First-principles data

Task: estimate the DFT-r2SCAN result for Sc$_2$VCo$_3$ (space group R-3m).
Answer: formation energy from the elements -0.21 eV/atom

Q: What does r²SCAN+rVV10 give for CuGa$_5$Te$_8$ (space group P-42m)?
A: The formation energy from the elements is -0.36 eV/atom.

Q: What does optB86b-vdW give for HgAsP (space group P3m1)?
A: The formation energy from the elements is 0.06 eV/atom.

Task: estimate the r²SCAN+U result for BaCu(SeO3)2 (space group C2/c).
Answer: formation energy from the elements -1.53 eV/atom

Q: What does r²SCAN+rVV10 give for CuGeAsTe (space group R3m)?
A: The formation energy from the elements is -0.04 eV/atom.

Q: What does r²SCAN+rVV10 give for Sc2OI3 (space group C2/m)?
A: The formation energy from the elements is -2.07 eV/atom.

Q: What does r²SCAN0 give for pyrochlore dysprosium stannate?
A: The formation energy from the elements is -2.88 eV/atom.
Measurements on it find a formation enthalpy of -3072 kJ/mol (drop solution calorimetry with the oxides' enthalpies).

Task: estimate the DFT-r2SCAN result for Sm$_2$Rh$_3$Ge (space group R-3m).
Answer: formation energy from the elements -0.91 eV/atom